1. C₁₀H₉BrRu (P2₁/m): HSE computed minimum direct energy gap 5.13 eV, computed SOC-corrected band gap 5.08 eV
2. CaSnSi₄O₁₀ (P4/ncc): r²SCAN Si–O nearest-neighbor distance 1.60 angstrom, Sn–O nearest-neighbor distance 2.24 angstrom, Ca–O nearest-neighbor distance 2.36 angstrom
3. La₆Co₂N (C2/m): r2SCAN+rVV10 G-modulus 6.8 GPa, elastic modulus (E) 18.7 GPa, Poisson ratio 0.38, calculated density 6.18 g/cm³, bulk modulus of elasticity 23.6 GPa, universal anisotropy index A^U 13
4. Cs₂NaBi (Cmcm): r2SCAN shifted to the HSE06 gap with spin–orbit coupling refractive index for 589 nm light polarised parallel to the a-axis 2.60, index of refraction for b-polarized light (589 nm) 2.67, real part of the refractive index for E ∥ c at 589 nm 2.50
5. RuP3O9 (P-1): r²SCAN stiffness matrix element C44 55.3 GPa, stiffness matrix element C55 48.7 GPa, stiffness matrix element C66 19.2 GPa, stiffness matrix element C14 -14.7 GPa, stiffness matrix element C15 -5.4 GPa, stiffness matrix element C16 -1.6 GPa
6. TaTe₂ (Fmm2): r2SCAN+rVV10 plasma frequency 0.56 eV, square root of the mean-square Fermi velocity 1.97 ×10⁵ m/s, ρλ 373 ×10⁻¹⁶ Ω m², minimum plasma frequency 0.24 eV, maximum plasma frequency 0.77 eV, ρ_0λ along the best axis 274 ×10⁻¹⁶ Ω m²; vs experiment: TaTe2 (C2/m): plasma energy 2.83 eV (in the basal plane, 300 K, ab-plane reflectance)
7. Cs₂CuHgBr₆ (I4/mmm): HSE max abs(m) in Cu atomic spheres 0.52 Bohr magnetons
8. Sc₂SbTe (R3̄m): r2SCAN+rVV10 V/N 25.2 A^3/atom